DFT results

Within HSE06, wolframite-type scandium tantalate (+1.5% biaxial strain in the (010) plane) is found to have a calculated smallest direct gap of 5.643 eV, an energy relative to the unstrained cell of 5.536 meV/atom and a mean in-plane stress, positive in tension of 5.055 GPa. ordered Sc0.5In0.5N (P3m1) (at 12 GPa) was studied in HSE06, where its calculated smallest direct gap equals 2.089 eV. Within HSE06+D3, HfS3 (P21/m) (+4.5% uniaxial strain along [010]) is found to have a calculated smallest direct gap of 2.160 eV, an energy relative to the unstrained cell of 18.29 meV/atom and a uniaxial stress, positive in tension of 6.266 GPa. Experimentally, HfS3 (monoclinic ZrSe3-type, P21/m) has a smallest direct gap of 2.3 eV (nanostructure, UV-vis-NIR absorption). Al4InP4As (R3m) (-1% uniaxial strain along [1-100]) was studied in SCAN, where its calculated smallest direct gap equals 2.406 eV. Mg2BaSeS2 (Immm) (-3% uniaxial strain along [001]) was studied in HSE06, where its calculated smallest direct gap equals 2.886 eV. Within PBEsol, SrRbCsS2O8 (R3m) (on the lattice of CsRbSrSe2O8) is found to have a calculated smallest direct gap of 5.317 eV. Within PBEsol, KSiO2H (Cmcm) is found to have a calculated smallest direct gap of 4.445 eV. Within r2SCAN, CdO (F-43m) (remark: doubtful: the gap is so narrow that the bands may be crossed or inverted) is found to have a calculated smallest direct gap of 0.041 eV. Experiment gives CdO (Fm-3m) a smallest direct gap of 2.3 eV (approximate).